Simulation summary

Compound, Symmetry, System, Method, Remark, Mean atomic volume [Å^3/atom], measured
Ti₈V₃CrIr₄, #221, -, PBEsol, -, 14, -
Hf₂TaVCr₈, #115, -, HSE06, -, 14, -
Sr₃SnTe₄, #25, uniaxial strain ∥ [001]: +1%, PBEsol, -, 35, -
CrPt5, P4/mmm, +1% biaxial strain in the (001) plane, PBEsol, -, 15, -
LaLuAl₂O₆, #164, at a pressure of 15 GPa, PET-OMat-S (machine-learned potential), -, 12, -
RuIr₂Ge, #225, -, PET-OMat-S (machine-learned potential), -, 15, -
C₅H₆N₂O₄, #2, at a pressure of 6 GPa, r2SCAN+D3(BJ), -, 8, -
W2Se3Te, P3m1, -, rev-vdW-DF2, -, 22, -
Zr₅In₂Sn, #139, -, r2SCAN, -, 22, -
Sr4AuZn3, Pmm2, -, PET-MAD-S 1.6 (machine-learned potential), -, 31, -
HfNb₂WC₃, #160, -, PET-OMat-S (machine-learned potential), -, 13, -
K₄NiPdSe₄, #12, -, HSE06, -, 27, -
PdAgZnIn, #216, -, HSE06, -, 17, -
cadmium monosulfide, #186, -, HSE06, -, 26, CdS (F-43m): volume = 24.81 Å³/atom (diffraction)
Zr3NO, R-3, -, MACE-MPA-0 (machine-learned potential), -, 15, -
ZrVCu₂Ge₄, #99, -, HSE06, -, 15, -
ordered TiCo₂Ga₀.₅Al₀.₅, #123, ordered P4/mmm structure with 100% unlike-atom pairs, PBEsol, -, 12, -
BaFe2Si, P63/mmc, -, HSE06, doubtful: the cell isn't fully relaxed, 23, -
NiSc2S4, Fd-3m, -, PET-OMat-S (machine-learned potential), not the ground state, 20, -
ordered MgS₀.₂₅Se₀.₅Te₀.₂₅, #21, -, PET-OMat-S (machine-learned potential), -, 28, -
ZrRhGa, P-62m, -, vdW-DF-cx, -, 17, -
ordered HfSe₀.₇₅S₀.₂₅, #5, -, Hartree-Fock, -, 20, -
monoclinic sodium metathioantimonite, #15, P1̄ before relaxation, SevenNet-0 (machine-learned potential), -, 25, NaSbS2 (P-1): volume = 23.95 Å³/atom (diffraction)
ordered PbS₀.₅Se₀.₂₅Te₀.₂₅, #121, -, r2SCAN, -, 40, -
Ga₆AlAsSb₆, #160, at a pressure of 4 GPa, r2SCAN, -, 26, -
CrMn₂Ni, #225, -, LDA, doubtful, 11, -
ordered NbCo₂Al₀.₅Ga₀.₅, #119, -, r2SCAN, -, 13, -
P3-NaVS₂, -, -, PBEsol, not the ground state, 18, volume = 16.98 Å³/atom (diffraction)
Ti₃TaMn₄, #69, -, SevenNet-0 (machine-learned potential), -, 14, -
C₄H₆N₂Te₂Si, #59, at a pressure of 1 GPa, rVV10, -, 15, -
Ba₃Sr₂PbO₆, #5, -, MACE-MPA-0+D3(BJ) (machine-learned potential), -, 19, -
MoW₂Se₃Te₃, #156, -, r2SCAN+rVV10, -, 23, -